Calculated properties

r2SCAN+SOC gives trigonal La$_3$Te$_2$S (space group No. 164) (P = 6 GPa) a density of electronic states g(E) within roughly 0.2 eV on either side of the Fermi level of 0.607 states/eV per atom. r2SCAN+SOC gives orthorhombic intermetallic TiAgGa (space group No. 38) a volume of 16.3 Å^3/atom. DFT (LDA) predicts that orthorhombic Zn$_3$Te$_2$O (space group No. 36) (remark: doubtful: it includes the strain energy of another functional's geometry) has an excess enthalpy over a mechanical mixture of P63mc ZnO and P63mc ZnTe of 106.8 meV per atom. DFT-r2SCAN gives tetragonal intermetallic ZnPd$_5$Al$_4$ (space group No. 123) (same cell size and shape as MgPd$_5$Al$_4$) an intrinsic resistivity at 300 K of 10.0 uOhm cm. DFT-r2SCAN gives triclinic ZnGa$_2$Se$_3$Te (space group No. 1) a D$_{calc}$ of 5.218 g/cm^3, an average distance from each atom to its closest neighbor of 2.462 Å, a lattice parameter a of 5.678 Å, a length of lattice vector b of 5.711 Å, a c-axis length of 6.799 Å and an average bond length from Ga to its 4 closest atoms of 2.477 Å. DFT-r2SCAN gives tetragonal magnesium selenide (space group No. 136) a static dielectric constant ε$_0$ of 6.5. DFT-r2SCAN gives tetragonal intermetallic WPtCd (space group No. 129) (+1.5% biaxial strain parallel to (001)) an out-of-plane strain ε$_⊥$ for the (001) orientation of -1.304 %. PET-OMat-S (machine-learned potential) predicts that orthorhombic CdHg$_2$Se$_2$Te (space group No. 44) has a formation energy per atom of -0.30 eV/atom. As measured, K2PtS2 (Immm) has a = 3.59, b = 7.08, c = 9.37 Å (diffraction, on the paper's own axes). DFT-r2SCAN gives K2PtS2 (space group Immm) (+2% biaxial strain in the (010) plane) a lattice parameter a of 3.689 Å, a length of lattice vector b of 7.008 Å, a c-axis length of 9.590 Å, a D$_{calc}$ of 4.520 g/cm^3, an average distance from each atom to its closest neighbor of 2.747 Å and a shortest K–neighbor distance in the first coordination shell of 3.286 Å. r2SCAN+rVV10 gives trigonal SnSeTe (space group No. 164) (same cell size and shape as PtSeTe) (remark: without LO-TO splitting) a highest phonon wavenumber at q = 0 (without LO–TO splitting) of 221 cm⁻¹. DFT-r2SCAN gives tetragonal intermetallic YTiInAl (space group No. 99) (remark: not the ground state) a D$_{calc}$ of 5.405 g/cm^3, an average distance from each atom to its closest neighbor of 2.916 Å, a lattice parameter a of 3.538 Å, a c-axis length of 6.838 Å and a mean Ti-site bond distance (CN = 8) of 2.887 Å. revPBE0 predicts that Rb2NaTcO4 (space group I-4) has a theoretical min. direct gap of 2.987 eV. PET-OMAD-S (machine-learned potential) gives tetragonal intermetallic MgMoAu$_2$ (space group No. 123) a volume of 16.2 Å^3/atom. SevenNet-0 (machine-learned potential) gives NaBa2AgBr6 (space group R3) (at 0.5 GPa) a volume of 34.1 Å^3/atom. DFT-r2SCAN gives K3Li3P2 (space group R-3m) a D$_{calc}$ of 1.560 g/cm^3, an average distance from each atom to its closest neighbor of 2.762 Å, a lattice parameter a of 5.849 Å, a c-axis length of 21.57 Å and a mean Li-site bond distance (CN = 2) of 2.389 Å. DFT-PBEsol gives monoclinic yttrium indium copper oxide (YIn$_2$Cu$_3$O$_6$) (space group No. 12) a bulk modulus B of 130 GPa.